First-principles data

With DFT-r2SCAN, we obtain for the (100) surface of LaFeSn3 (I4mm) (7.0 Å film) a theoretical bandgap of 0.00 eV.
With sX-LDA, we obtain for InSb2Se (P-1) a theoretical bandgap of 0.94 eV.
Calculations on the (0 1 0) surface plane of monoclinic Li2Ba2ZrS5 (C2/m) (4.0 Å thick film) with DFT-HSE06 yield a theoretical bandgap of 3.52 eV.
Calculations on trigonal AlIn2Si3C3N3 (P31m) with DFT-r2SCAN yield a theoretical bandgap of 2.66 eV.
Calculations on the (100) surface of Li3NbO4 (I4/mmm) (8.2 Å film) with HISS+SOC yield a theoretical bandgap of 5.21 eV.
With DFT-r2SCAN, we obtain for the (0 1 0) surface plane of orthorhombic Hg2ZnS3 (Cmc21) (3.5 Å thick film) a theoretical bandgap of 1.68 eV.
With DFT-HSE06, we obtain for triclinic ordered Sn0.5Ge0.5Se0.25Te0.75 (P-1) a theoretical bandgap of 0.41 eV.
With HISS+SOC, we obtain for In4Ga2SbP5 (C2) a theoretical bandgap of 1.35 eV.
Calculations on the (11-20) surface of Al2B3P4As (R3m) (6.9 Å film) with HISS yield a theoretical bandgap of 1.83 eV.
With DFT-HSE06, we obtain for the (1 0 0) surface plane of triclinic Ag4Al5 (P-1) (8.1 Å thick film) a theoretical bandgap of 0.00 eV.
With DFT-HSE06, we obtain for monoclinic Sc2Te3 (C2/c) a theoretical bandgap of 0.58 eV.
With DFT-HSE06, we obtain for orthorhombic FeCo3Ni12 (Amm2) a theoretical bandgap of 0.00 eV.
Calculations on orthorhombic ordered Ba2Sr0.5Ca0.5NBi (Cmmm) with DFT-HSE06 yield a theoretical bandgap of 0.23 eV.
With DFT-PBEsol, we obtain for tetragonal LaYSbO4I (I4/mmm) a theoretical bandgap of 1.68 eV.
Calculations on triclinic ordered FeSi4As1.5P2.5 (P1) with DFT-r2SCAN yield a theoretical bandgap of 1.25 eV.
With DFT-HSE06, we obtain for the (1 1 0) surface plane of tetragonal TiPtO4 (I41md) (13.8 Å thick film) a theoretical bandgap of 1.88 eV.
With PBEsol+DMFT, we obtain for the (1 1 1) surface plane of cubic Ni6In2N (Fm-3m) (8.7 Å thick film) a theoretical bandgap of 0.00 eV.
With DFT-HSE06, we obtain for Zr2Ni3 (Cmce) a theoretical bandgap of 0.00 eV.
Calculations on a sheet of Nb2Se3 (P3m1) (1 layer) with DFT (LDA) yield a theoretical bandgap of 0.00 eV. In experiments on bulk Nb2Se3 (P21/m), the band gap is 0 eV (a metal, no gap).
With DFT (LDA), we obtain for a (001) film of Sc2Zr2N3 (about 11 Å thick (on the ordered crystal's own axes), with Hf for the outermost Zr) a theoretical bandgap of 0.00 eV.
With DFT-HSE06, we obtain for the (10-11) surface of Au6Cu7 (R-3m) (8.4 Å film) a theoretical bandgap of 0.00 eV.
Calculations on orthorhombic BaCaSnAsP (Cmc21) with DFT-HSE06 yield a theoretical bandgap of 1.09 eV.
With DFT (LDA), we obtain for a thin film exposing the (001) face of Ni4Au2Sn7 (thickness ≈ 8 Å, indices referred to the ordered cell, Pb substituted for the outermost Sn) a theoretical bandgap of 0.00 eV.
Calculations on the (0001) surface plane of hexagonal Ta3Te4 (P63/m) (7.1 Å thick film) with DFT-PBEsol yield a theoretical bandgap of 0.00 eV.